Computed values

With MACE-MPA-0 (machine-learned potential), we obtain for Cu6PbO5 [I4mm] (remark: without LO-TO splitting) a top optical phonon of 442 cm⁻¹.

With PBE+D3, we obtain for HgSnCO [R3m] (+5.4% shear strain between [1-100] and [0001]) an energy relative to the unstrained cell of 5.489 meV/atom and a shear stress of 1.794 GPa.

With HSE06 hybrid DFT, we obtain for Pb4S2SeTe [R3m] a theoretical band gap of 0.83 eV.

Experiment gives AlN (F-43m) a highest zone-centre phonon of 646 cm⁻¹ (film, infrared spectroscopic ellipsometry). With DFT (PBEsol), we obtain for AlN [P63/mmc] (remark: without LO-TO splitting) a top optical phonon of 786 cm⁻¹.

With r2SCAN+rVV10, we obtain for GeSb2S4 [R-3m] (+1% biaxial strain in the (0001) plane) a density of states within about 0.2 eV of the Fermi level of 0.368 states/eV per atom, an energy relative to the unstrained cell of 2.116 meV/atom and a mean in-plane stress, positive in tension of 1.440 GPa.

With LAK, we obtain for a sheet of BiSb3Te6 an ionization potential of 5.12 eV.

With DFT (PBEsol), we obtain for HfZrSe4 [P-4m2] (at 3 GPa) a volume of 22.4 Å³ per atom.

Calculations on Ca4PSbO [I4mm] (+0.8% biaxial strain in the (001) plane) with SevenNet-l3i5 (machine-learned potential) yield an energy relative to the unstrained cell of 1.179 meV/atom and a mean in-plane stress, positive in tension of 0.959 GPa.